Calculated properties

When the v(V)[0] defect in VAlC2 (P63mc) (supercell of 32 atoms) is calculated with revPBE (remark: doubtful), the cell spin magnetic moment is 0.135 Bohr magnetons and the largest on-site spin moment is 0.028 Bohr magnetons.

We ran PBE on NiCoGeSi (Pmc21) (remark: doubtful: it includes the strain energy of another functional's geometry) and found that its heat of formation is -0.31 eV/atom.

We ran r2SCAN on a neutral Ga vacancy (site 2 of 2) in Sc3Ga2AlN6 (Cm) (36-atom cell) and found that its largest on-site spin moment is 0.593 Bohr magnetons.

In the lab, Ti (phase not stated) shows a mean surface energy of 1.69 J/m² (at melting point). We ran PW91 on the (11-20) surface of omega-phase titanium (4.5 Å thick) and found that its specific surface energy is 2.02 J m⁻².

We ran PBEsol on the (110) surface of WGeSi (I4mm) (18.4 Å film) and found that its specific surface energy is 2.25 J m⁻².

When the (001) surface of ZnP2O6 (zinc metaphosphate) (C2/c) (7.1 Å thick) is calculated with PBE, the specific surface energy is 0.98 J m⁻².

We ran r²SCAN+D3(BJ) on the Se(I) defect in AgO4I (I-42m) (1/4 substitution) (remark: doubtful) and found that its c lattice constant is 6.940 angstrom and its mean distance between the dopant and its 4 nearest neighbours is 1.666 angstrom.

We ran LDA on Hf2AlRbS4O2 (Cmmm) (remark: doubtful: the cell and its end members may not have kept one structure) and found that its RbAlHf2O6–RbAlHf2S6 mixing energy (P4/mmm endmembers as reference) is -21.60 meV/atom.

When an atomically thin sheet of β-gallium monoselenide (P63/mmc) (3 ML) is calculated with PBE+D3(BJ), the cleaving energy is 0.30 J m⁻².

We ran r²SCAN+rVV10 on the Se(As) defect in In3AsSb2 (Cm) (1/5 substitution) (remark: doubtful) and found that its energy of substitution is -0.23 eV.

When the (11-20) surface of Ti2ZrC (P63/mmc) (6.1 Å thick) is calculated with PBEsol, the electronic density of states near the Fermi level (within about 0.2 eV) is 1.186 states/eV per atom.

When the V(O)[0] defect (site 4 of 6) in AlGa3O6 (Cm) (30-atom simulation cell, with respect to the elemental phases) is calculated with WC (remark: doubtful: it includes the strain energy of another functional's geometry), the E_f is 4.70 eV.

We ran SevenNet-l3i5 (machine-learned potential) on the (110) surface of SrBa3 (Fm-3m) (10.3 Å thick) and found that its specific surface energy is 0.14 J m⁻².

When a neutral O vacancy (next to 1 Pd) in Sr2PdO3 (Immm) (under +3.6% of biaxial strain in the (001) plane, 30-atom cell, from the pure elements) is calculated with vdW-DF (remark: doubtful: it includes the strain energy of another functional's geometry), the E_f is 3.74 eV.

We ran rev-vdW-DF2 on an atomically thin sheet of SnGeSe2 (P21/m) (3 ML) and found that its average electron effective mass is 0.20 mₑ.

We ran r²SCAN+D3(BJ) on an atomically thin sheet of Sn3MgO4 (Pmm2) (1L nanosheet) (remark: doubtful) and found that its electron affinity (EA) is 2.63 eV.

When Si substituting for N (next to 1 In, 2 Sc and 3 Y) in Y2ScInN4 (I-4m2) (1 in 16) is calculated with r2SCAN (remark: doubtful: it includes the strain energy of another functional's geometry), the energy of substitution is 5.93 eV.

When KH2N (P21/m) is measured, the formation enthalpy is -118 kJ/mol (298 K). We ran PBEsol+D3 on KH2N (P42/ncm) (remark: doubtful: it includes the strain energy of another functional's geometry) and found that its heat of formation is -0.58 eV/atom.

When the (11-20) surface of ZnHg2Cd2Te5 (R3m) (9.3 Å thick) is calculated with PBE, the specific surface energy is 0.14 J m⁻².

When the (100) surface of FeMoP (Pnma) (8.8 Å thick) is calculated with PBE (remark: doubtful), the computed bandgap energy is 0.00 eV.

When the (001) surface of HgGa (P213) (8.6 Å thick) is calculated with PBE, the specific surface energy is 0.09 J m⁻².

When the Ga(i)[0] defect in Ga8CoY2 (P4/mmm) (supercell of 33 atoms) is calculated with PBE (remark: doubtful: the result may have an error that comes from the set-up or the analysis), the maximum host-atom displacement Δr_max is 2.187 angstrom.

We ran PBEsol on the As(Sn) defect in SnGe4Si (P1) (1/6 substitution) and found that its cell parameter a is 6.651 angstrom, its unit-cell parameter b is 7.055 angstrom, its c lattice constant is 7.052 angstrom, its mean distance between the dopant and its 4 nearest neighbours is 2.551 angstrom and its change in cell volume per atom is -0.548 %.

We ran PBE on the (10-10) surface of NbZr2N3 (P-3m1) (11.0 Å thick) and found that its vacuum work function is 3.79 eV.

As measured, HfO2 (P21/c) has a volume of 11.53 Å³/atom (diffraction). We ran PBE on tetragonal hafnium dioxide and found that its volume per atom is 11.4 Å³ per atom.

As measured, bulk InP (zinc blende, F-43m) has a band gap of 1.34 eV (300 K). We ran PBE on the (110) surface of zinc blende indium monophosphide (F-43m) (4.2 Å thick) and found that its computed bandgap energy is 1.83 eV.

When a sheet of Bi2Sb2Se3Te3 (Cm) (1 layer) is calculated with PBE+D3(BJ), the heat of formation is -0.16 eV/atom.

We ran r2SCAN on the Si(Ge)[0] defect in SnGeSi4 (P-1) (36-atom simulation cell, with respect to the elemental phases) (remark: doubtful: it includes the strain energy of another functional's geometry) and found that its E_f is 0.03 eV.

When a film with its surfaces parallel to the (0001) planes of Te (tellurium) (approximately 12 Å thick) is calculated with revPBE, the computed smallest direct gap is 0.568 eV.

As measured, Bi2Se3 (hexagonal, R-3m) has a density of 7.5 g/cm³ (298 K). When Bi2Se3 (bismuth triselenide) (C2/m) is calculated with PBE+D3(BJ), the cell parameter a is 7.179 angstrom, the unit-cell parameter b is 4.145 angstrom, the c lattice constant is 9.783 angstrom, the crystallographic density D_x is 7.703 g/cm3, the mean distance to the closest neighbouring atom is 2.905 angstrom and the Se–neighbour distance averaged over the 3 closest atoms is 2.932 angstrom.

We ran PBE on the (100) surface of D022 titanium trialuminide (11.5 Å thick) and found that its mean distance to the closest neighbouring atom is 2.718 angstrom, its z_max − z_min of the slab's atomic positions is 9.716 angstrom and its minimum interatomic distance is 2.702 angstrom.

When InYN2 (I41/amd) is calculated with r²SCAN+rVV10 (remark: doubtful: it includes the strain energy of another functional's geometry), the heat of formation is -1.06 eV/atom.